Crystal, Space group, Functional, Remark, E_f [eV atom⁻¹], measured
TiV2Ir5, Ibam, DFT (PBE), -, -0.5, -
WZr2TaSi4, Pmmm, DFT (PBEsol), -, -0.3, -
ZrPtNi2Si4, Pm, DFT (LDA), doubtful: it includes the strain energy of another functional's geometry, -0.5, -
TmCr6Sb6, Cmcm, DFT (PBE), -, 0.0, -
Ru2AsSe, Pmm2, DFT (LDA), -, 0.1, -
HgZn5Se6, Pm, PET-OMat-S (machine-learned potential), -, -0.6, -
InAuSb2, P3m1, rSCAN, doubtful: it includes the strain energy of another functional's geometry, 0.0, -
NiCuAl3, I4mm, DFT (PBE), -, -0.3, -
EuPbSeTe, R3m, SevenNet-0 (machine-learned potential), -, -1.2, -
CuTiS2, R-3m, DFT (PBEsol), -, -0.9, -
wolframite-type gallium tantalate, -, DFT (LDA), doubtful: it includes the strain energy of another functional's geometry, -2.8, -
Fe2PtNi, I4/mmm, LAK, doubtful: it includes the strain energy of another functional's geometry, -0.2, -
YScBN3, C2/m, DFT (r2SCAN), -, -1.4, -
InBN2, P3m1, MS2, -, 0.2, -
beta-tin(II) sulfide, -, DFT (r2SCAN), doubtful: it includes the strain energy of another functional's geometry, -0.4, "SnS (Pnma): formation enthalpy -110 kJ/mol, or -0.57 eV/atom (298 K, thermochemical tables)"
Li2PbAl, P4/mmm, PET-OMAD-S (machine-learned potential), -, -0.2, -
ScGaN2, Pna21, DFT (PBE), doubtful: it includes the strain energy of another functional's geometry, -1.0, -
Fe2CoPdB2, Cm, WC, doubtful: it includes the strain energy of another functional's geometry, -0.2, -
PtNi3Ge2Si2, Pm, AM05, -, -0.5, -
Ag2Ga2Se3Te, P3m1, PBE+D3, doubtful: it includes the strain energy of another functional's geometry, -0.1, -
clinoenstatite (MgSiO3), P21/c, DFT (PBE), doubtful: it includes the strain energy of another functional's geometry, -2.8, "formation enthalpy -1550 kJ/mol (298 K, Kubaschewski's thermochemical tables)"
Ag2Sb8O21, C2/m, LAK, doubtful: it includes the strain energy of another functional's geometry, -1.3, -
Sn4S3SeTe4, P3m1, DFT (r2SCAN), doubtful: it includes the strain energy of another functional's geometry, -0.2, -
Pd4Ni4Ge3Si5, Pm, RPBE, doubtful: it includes the strain energy of another functional's geometry, -0.4, -